Computed values

RbAgZnS₂ (No. 14) | r²SCAN+rVV10 | calculated density: 4.86 g/cm^3 | energy relative to competing phases: 28 meV per atom | atomization energy per atom: 3.23 eV atom⁻¹
Nb₂Ni₃Ge (No. 194), element: Ge | r²SCAN, with a core hole | site-averaged germanium 3d5/2 XPS binding energy calculated with a core hole: 28.56 eV | span of 3d5/2 XPS binding energies over all germanium sites: 0.00 eV
CsBr₃ (No. 166) | r²SCAN, of the electrons alone, at long wavelengths | refractive index: 1.876 | birefringence Δn: 0.690
Bi2Ti4O11 (C2/c) | r²SCAN | cell volume per atom: 12 Å^3/atom; vs experiment: volume 12.20 Å³/atom (diffraction)